Simulation summary

- Cd1 Ga2 Ge1 O8 Zn2 (Cm), -1.5% strain applied along the [010] axis: HSE06@PBE calculated energy band gap 2.2 eV
- wurtzite CuI (P63mc): DFT (PBE) lattice parameter a 4.288 Å, lattice parameter c 7.059 Å, calculated density 5.627 g/cc, average distance from each atom to its closest neighbor 2.631 Å, minimum first-shell distance around I 2.631 Å, distance from I to its farthest first-shell neighbor 2.633 Å; vs lab value: a = 4.31 Å (hP4); CuI (phase not stated): density = 5.67 g/cm³ (cubic crystals)
- In3 N8 V3 (Pm): DFT (LDA) (remark: doubtful) hole conductivity effective mass (directional harmonic mean) 1.595 mₑ
- ordered Hf0.25Ti0.75O2 (C2/m), strained +3.6% in shear between [001] and [010]: GW (G₀W₀@PBE) calculated direct band gap 3.326 eV
- Ba4 Ga1 O8 Ta1 (C2/m), +2.4% strain applied along the [100] axis: MACE-MPA-0 (machine-learned potential) atomic volume 16 A^3/atom
- N2 Ru1 Ta1 (P3m1): PET-MAD-S 1.6 (machine-learned potential) lowest Γ-point phonon frequency excluding acoustic modes (imaginary reported as negative) 102.2 cm^-1
- CoMo (Pm-3m): r2SCAN+rVV10 (remark: not the ground state) magnetic moment per atom 1.3 μB per atom
- Bi1 O4 Sb1 (Cmmm): GLLB-SC calculated direct band gap 2.912 eV
- PbSiAs2 (R3m): revPBE+D3(BJ) density of states within about 0.2 eV of the Fermi energy 0.160 states/eV per atom, mean carrier speed at the Fermi energy 3.980 10⁵ m/s, elastic stiffness coefficient c11 54.49 GPa, elastic stiffness coefficient c12 3.76 GPa, elastic stiffness coefficient c13 2.63 GPa, elastic stiffness coefficient c33 51.72 GPa
- Cd1 Cu4 S5 (R3m): PET-OMAD-S (machine-learned potential) elastic stiffness coefficient c44 13.95 GPa
- Mn1 Na6 O4 (P6_3mc): DFT (r2SCAN) largest local spin magnetic moment μ_spin 3.766 μ_B
- O3 Ti2 (R-3c), using the In2O3 cell parameters: DFT (PBE) average distance from each atom to its closest neighbor 2.037 Å, avg. NN distance at the Ti site (6 neighbors) 2.183 Å
- Co3 Rh1 (P-6m2): revPBE density of states within about 0.2 eV of the Fermi energy 1.013 states/eV per atom, mean carrier speed at the Fermi energy 3.227 10⁵ m/s, spin polarisation near the Fermi level -47.49 %, largest local spin magnetic moment μ_spin 1.791 μ_B
- S2 Sn1, sheet, using the PtS2 cell parameters: HSE06@PBE CBM depth below vacuum 4.8 eV
- Ba1 Hf1 O6 Sr1 Zr1 (Pmmm): DFT (PBEsol) calculated density 6.878 g/cc, average distance from each atom to its closest neighbor 2.243 Å, lattice parameter a 4.145 Å, lattice parameter b 5.865 Å, lattice parameter c 5.866 Å, avg. NN distance at the Sr site (12 neighbors) 2.921 Å
- CuGaCl4 (Cmmm), at 6 GPa: GW (G₀W₀@PBE) calculated direct band gap 1.203 eV
- Ge2 Hf1 Si6 Ti3 (P2), biaxially strained by -0.75% in the (001) plane: MACE-MPA-0 (machine-learned potential) atomic volume 15 A^3/atom
- Co3 Fe1 (Pmm2), biaxially strained by -3% in the (010) plane: SevenNet-l3i5 (machine-learned potential) E(ε) − E(0) 14.37 meV per atom, average in-plane stress (σxx + σyy)/2 (tensile > 0) -7.223 GPa
- ordered AlSe0.5S0.5 (P3m1): PET-MAD-S 1.6 (machine-learned potential) (remark: doubtful: it includes the strain energy of another functional's geometry) formation energy per atom -0.9 eV atom⁻¹
- TaNbW2 (P2/m): DFT (PBEsol) density of states within about 0.2 eV of the Fermi energy 0.678 states/eV per atom, mean carrier speed at the Fermi energy 5.952 10⁵ m/s
- C2 Ge3 Si3 Sn2 (R3m): DFT (PBE) lattice parameter a 3.790 Å, lattice parameter c 47.28 Å, calculated density 4.773 g/cc, average distance from each atom to its closest neighbor 2.185 Å
- TiHfCN (P4/mmm), +1.5% biaxial strain in the (001) plane: DFT (PBE) (001) out-of-plane strain -0.585 %
- CCTO (CaCu3Ti4O12): DFT (PBE) largest local spin magnetic moment μ_spin 0.558 μ_B; vs lab value: ordered moment = 0.796 μB (for Cu, at 2 K, by neutron diffraction, on a single crystal)
- Mo3 Se5 Te3 W1 (P3m1), P = 8 GPa: rev-vdW-DF2 volumetric change -11.04 %
- monoclinic WO3 (P2_1/c), +4.5% (001) biaxial strain, out-of-plane dimension fixed: DFT (PBE) average distance from each atom to its closest neighbor 1.805 Å, minimum first-shell distance around O 1.787 Å, distance from O to its farthest first-shell neighbor 2.163 Å
- CsAgO (I4/mmm), on the lattice of RbAgO: DFT (PBE) hole conductivity effective mass (directional harmonic mean) 1.804 mₑ
- Ge1 Sb1 Se1 (Pnna): PBE+D3(BJ) (remark: doubtful) hole conductivity effective mass (directional harmonic mean) 0.410 mₑ
- Se1 Te1 Ti1, sheet: DFT (PBEsol) density of states within about 0.2 eV of the Fermi energy 0.449 states/eV per atom, average in-plane Young's modulus Y2D 49.94 N/m
- Co3 Mo1 Ru3 W1 (Pm): SevenNet-l3i5 (machine-learned potential) lowest Γ-point phonon frequency excluding acoustic modes (imaginary reported as negative) 56.01 cm^-1
- Al1 Bi1 O6 Pb2 (Fm-3m), P = 4 GPa: DFT (PBEsol) average electron effective mass 0.23 mₑ
- Cd3 Mg1 S2 Se2 (P3m1): DFT (r2SCAN) incompressibility 55 GPa
- Ni1 P1 S3 (C2/m), biaxially strained by +2% in the (001) plane: vdW-DF-cx largest local spin magnetic moment μ_spin 1.028 μ_B; vs lab value: unstrained Ni1 P1 S3 (monoclinic layered honeycomb, C2/m): ordered moment = 1.05 μB (for Ni, quoted from earlier experiment)